DFT results

ordered Hf0.5Zr0.5N [R-3m, No. 166] by revTPSS → density 10.48 g/cm³, states at Fermi level 0.32 per eV per atom
Zr2Ti3Sn5O15 [Pmm2, No. 25] by DFT-r2SCAN → net moment 0.00 μB/atom
Ti15WS32 [R-3m] by DFT-r2SCAN → bulk modulus 53 GPa
ZnInGeAs3 [I-42d, No. 122] by r2SCAN+rVV10 → calculated band gap 0.31 eV
Sr5Ge2Bi [I4/mcm, No. 140] by r2SCAN+rVV10 → bulk modulus 35 GPa
V20Si3C8Cl [P422, No. 89], without spin polarization by DFT-r2SCAN → density 6.07 g/cm³, cohesive energy 5.81 eV/atom, states at Fermi level 0.478 per eV per atom
Cs2AsTe3 (001) surface [P21/c, No. 14] by r2SCAN+rVV10 → surface energy 0.25 J/m2
AlTi2O5 [Cmcm, No. 63] by r2SCAN+rVV10 (remark: the magnetic order is undecided) → largest atomic moment 0.33 μB, magnetisation 0.14 T, lead of parallel spins over the best other order 4 meV per magnetic atom
AgReO4 scheelite (123) surface by DFT-r2SCAN → surface energy 0.27 J/m2
hexagonal perovskite Ba5Ta4O15 by DFT-r2SCAN → net moment 0.00 μB/atom
SrMg12 [I4/mmm] by DFT-r2SCAN → density 1.95 g/cm³, energy above competing phases 6 meV/atom, cohesive energy 1.75 eV/atom, states at Fermi level 0.34 per eV per atom
La7MnTa8O8N16 (310) surface [P1, No. 1] by DFT-r2SCAN → surface energy 1.51 J/m2
GdV6Ge6 [P6/mmm, No. 191] by DFT-r2SCAN → calculated band gap 0.00 eV
Ce2Ni3Si5 [Ibam, No. 72] by DFT-r2SCAN → density 6.34 g/cm³, energy above competing phases -9 meV/atom, cohesive energy 5.31 eV/atom, states at Fermi level 0.64 per eV per atom
Mg3ZnSe4 [Pmn21] by DFT-HSE06 → calculated least direct gap 3.34 eV, calculated band gap with spin-orbit coupling 3.21 eV
NdY3Mo8O30 [P1, No. 1] by DFT-HSE06 (remark: 4f moments left out) → net moment 0.00 μB/atom
CaAg2Al3 [P6/mmm, No. 191], neutral Ca vacancy by DFT-r2SCAN → change of the net moment by a vacancy 0.00 μB
NaCaAsO4 [Cmcm] by DFT-r2SCAN → volume 13.7 Å³/atom; vs measured: NaCaAsO4 (Pnma): volume = 14.32 Å³/atom (173 K, diffraction)
AgC3ON3 [Pbca] by DFT-r2SCAN → energy of formation 0.40 eV/atom
γ-Au5Zn8 (321) surface by DFT-r2SCAN → surface energy 0.90 J/m2
hcp Cd by DFT-PBEsol → density 8.93 g/cm³, energy above competing phases 0 meV/atom, states at Fermi level 0.23 per eV per atom; vs measured: density = 8.642 g/cm³ (hcp, 298 K, X-ray)
SrTeS3 [Pna21] by r2SCAN+rVV10 → net moment 0.00 μB/atom
Zr4CN (110) surface [Imma, No. 74] by DFT-r2SCAN → adsorption energy of whole H2 in r2SCAN -0.24 eV
Lu2ZrO5 [Cmcm, No. 63] by r2SCAN, from the elastic constants → longitudinal sound speed of a polycrystal 5.70 km/s, shear sound speed of a polycrystal 2.82 km/s, Debye temperature from the elastic constants 379 K